Simulation summary

Within PET-MAD-S 1.6 (machine-learned potential), W2Ru4IrPt [C2] (C2 order) is found to have an isotropic shear modulus μ (Hill approximation) of 151.7 GPa, an E_Hill of 383.4 GPa, a maximum phonon frequency at Γ (simulation cell) of 250.5 cm-1, a ΔE relative to the Amm2 configuration of -1.195 meV/atom, a ν_VRH of 0.264 and a vL (polycrystal) of 5.289 km/s.

Within DFT-PBEsol, Sc3Al [P4/mmm] (on the lattice of Pu3Al) is found to have a DOS near EF (about ±0.4 eV) of 1.449 states/eV per atom.

Within B3PW91, RuGa2 [Fddd] (+0.5% biaxial strain in the (001) plane) is found to have a calculated direct gap Eg,dir of 1.851 eV.

Within SevenNet-l3i5 (machine-learned potential), GdLa2O4Cl [P4/mmm] is found to have a mean atomic volume of 19.2 Å^3/atom.

ordered Hf0.5Ti0.5Zr2Si2 [P4/m] was studied in PET-OMat-S (machine-learned potential), where its mean atomic volume equals 18.2 Å^3/atom.

ordered CsBa0.5Sr0.5TeF [P4mm] (at 4.5 GPa) was studied in PET-OMAD-S (machine-learned potential), where its mean atomic volume equals 27.9 Å^3/atom.

Hf2NiSi2 [C2/m] was studied in DFT-HSE06, where its mean atomic volume equals 15.5 Å^3/atom.

Within DFT-HSE06, Zr3AlC [Pm-3m] (+1% biaxial strain in the (001) plane) is found to have a calculated band-gap energy of 0.00 eV.

Within MACE-MPA-0+D3(BJ) (machine-learned potential), C2H7N3O2 [P-1] is found to have a mean atomic volume of 8.7 Å^3/atom. Measurements on it find a volume of 7.98 Å³/atom (293 K, diffraction).

Within PET-OMAD-S (machine-learned potential), Ba2Ag4InSi3 [P-4m2] is found to have a stiffness matrix element C44 of 38.36 GPa, a ν_VRH of 0.315, a vL (polycrystal) of 3.907 km/s, an isotropic aggregate VS of 2.031 km/s and an elastic-constant Debye temperature TD of 241.1 K.

body-centered cubic aluminum was studied in DFT-PBEsol, where its mean atomic volume equals 16.6 Å^3/atom. Experiment gives Al (Fm-3m) a volume of 16.60 Å³/atom (diffraction).

Within r2SCAN-L, TaRhCoPt [Pmmm] is found to have a DOS near EF (about ±0.2 eV) of 0.329 states/eV per atom, an average band velocity magnitude at EF of 3.954 10⁵ m/s, a spin polarization around the Fermi energy of -65.39 % and a largest single-site spin moment (m_max) of 0.909 μ_B.

CrRhGa [P3m1] was studied in MACE-MPA-0 (machine-learned potential), where its isotropic shear modulus μ (Hill approximation) equals 64.42 GPa, its E_Hill equals 169.7 GPa, its stiffness matrix element C11 equals 247.9 GPa, its stiffness matrix element C12 equals 102.0 GPa, its stiffness matrix element C13 equals 101.2 GPa and its stiffness matrix element C33 equals 292.7 GPa.

Within DFT-PBEsol, LuSiO [R-3m] (+1.12% shear strain between [11-20] and [1-100]) is found to have a hole effective mass (harmonic mean over directions) of 0.543 m0, an energy difference ΔE with respect to the unstrained lattice of 0.413 meV/atom and a τ of 0.743 GPa.

C24H20Si [P-42_1c] (+1% biaxial strain in the (110) plane, other dimensions held) was studied in r2SCAN+D3(BJ), where its hole effective mass (harmonic mean over directions) equals 2.795 m0, its energy difference ΔE with respect to the unstrained lattice equals 0.150 meV/atom and its average in-plane stress (tensile positive) equals 0.310 GPa.

Within vdW-DF-C09, CoNi2Pb [P4/mmm] is found to have a DOS near EF (about ±0.2 eV) of 1.101 states/eV per atom, an average band velocity magnitude at EF of 1.573 10⁵ m/s, a spin polarization around the Fermi energy of -75.27 % and a largest single-site spin moment (m_max) of 0.847 μ_B.